Simulation summary

* ordered PtPdGe0.5Si1.5 [Pm, no. 6], [010] axis strained uniaxially by -0.75%: SevenNet-l3i5 (machine-learned potential) cell volume per atom 15.7 Å³/atom
* AlAs2Ga2P [P3m1, no. 156]: DFT-LDA conduction-band effective mass 0.06 m_e
* orthorhombic ZnSb [Pbca], -1% uniaxial strain along [100]: DFT (PBEsol) lowest Γ-point phonon frequency excluding acoustic modes (imaginary reported as negative) 33.91 cm-1
* NiV2O6 [P-1], +2% uniaxial strain along [001], other dimensions held: DFT (PBEsol) highest spin moment of any atom 1.395 μB, ΔE vs. the undeformed cell 2.509 meV per atom, tension-positive uniaxial stress 3.790 GPa
* 2H-AsGa: HSE06@PBE calculated band gap 1.21 eV [observed: AsGa (F-43m): band gap 1.43 eV (bulk)]
* Ge2O6TaY [Fm-3m, no. 225]: DFT (PBEsol) cell volume per atom 13.9 Å³/atom
* ordered Cd0.5Zn0.5Se0.75Te0.25 [Pmm2, no. 25], +2.4% shear, axes [001] and [010]: DFT (PBE) (remark: without LO-TO splitting) ω_max(Γ) 195 cm-1
* Sc2CaHfO6 [R-3], at 3 GPa: HSE06 hybrid DFT calculated band gap 6.21 eV
* TaNbN2 [Pm], +1% biaxial strain in the (001) plane: PET-OMAD-S (machine-learned potential) ΔE vs. the undeformed cell 4.358 meV per atom, average in-plane normal stress (+ tensile, − compressive) 6.485 GPa
* HfGe2VO8 [C222]: DFT (PBE) (remark: doubtful) mean density of states in a window of roughly ±0.4 eV centred on E_F 0.281 states/eV per atom, spin polarisation near the Fermi level 98.99 %
* HfPtTe4 [P2/m]: PBE+D3(BJ) mean Te-site bond distance (CN = 3) 2.807 angstrom
* Co4NiRh [P3m1, no. 156]: DFT-LDA mean density of states in a window of roughly ±0.2 eV centred on E_F 1.351 states/eV per atom, spin polarisation near the Fermi level -37.43 %, highest spin moment of any atom 1.648 μB
* C3HfSi3Ta5 [Cm, no. 8], -3% equibiaxial strain in (001): DFT (PBEsol) distance from silicon to the furthest atom in its first coordination sphere 3.087 angstrom, out-of-plane strain normal to (001) 3.077 %
* Ge2Pd3PtSi2 [Pm, no. 6], [100] axis strained uniaxially by +0.5%: DFT (PBE) cell volume per atom 16.0 Å³/atom
* ordered ZnSe0.8Te0.2 [I-4m2, no. 119], +1.5% shear, axes [110] and [001]: PET-OMAD-S (machine-learned potential) ΔE vs. the undeformed cell 0.620 meV per atom, shearing stress (τ) 0.556 GPa
* Ni3PtSi4 [Pm, no. 6], -1% equibiaxial strain in (100): PET-OMat-S (machine-learned potential) cell volume per atom 12.9 Å³/atom
* ordered W0.25Mo0.75STe [P3m1, no. 156], [11-20] axis strained uniaxially by -1.5%: rev-vdW-DF2 cell volume per atom 21.3 Å³/atom
* HfO6Pb2Sn [P4/mmm, no. 123]: DFT-LDA (remark: doubtful) directional harmonic mean hole mass ⟨1/m_h*⟩⁻¹ 1.633 m_e
* Ge3LaRh [I4mm, no. 107], +2% equibiaxial strain in (001): r2SCAN meta-GGA lattice parameter a 4.526 angstrom, lattice constant c 9.901 angstrom, theoretical density 7.529 g/cc, average nearest-neighbor distance 2.608 angstrom, min. Ge–1NN distance 2.409 angstrom, distance from germanium to the furthest atom in its first coordination sphere 2.745 angstrom [observed: unstrained Ge3LaRh (I4mm): a = 4.423 Å (single crystal, 300 K, single-crystal X-ray diffraction)]
* TaV3C4 [P-6m2]: DFT-LDA lowest Γ-point phonon frequency excluding acoustic modes (imaginary reported as negative) 157.1 cm-1
* AgMn [R-3m, no. 166]: DFT (PBE) (remark: not the ground state) mean density of states in a window of roughly ±0.2 eV centred on E_F 0.639 states/eV per atom, Fermi-surface average of v_F 4.656 10⁵ m/s, spin polarisation near the Fermi level -50.74 %, highest spin moment of any atom 3.974 μB
* Al2As4Ga4PSb [C2, no. 5], -2% equibiaxial strain in (001): DFT-LDA directional harmonic mean hole mass ⟨1/m_h*⟩⁻¹ 0.114 m_e
* In2N7Sc5 [R-3m, no. 166], +0.75% equibiaxial strain in (0001): r2SCAN meta-GGA calculated minimum direct band gap 1.976 eV
* ordered Si0.125Ge0.875 [P-43m, no. 215], -1% equibiaxial strain in (110): DFT (PBEsol) ΔE vs. the undeformed cell 2.405 meV per atom, average in-plane normal stress (+ tensile, − compressive) -1.697 GPa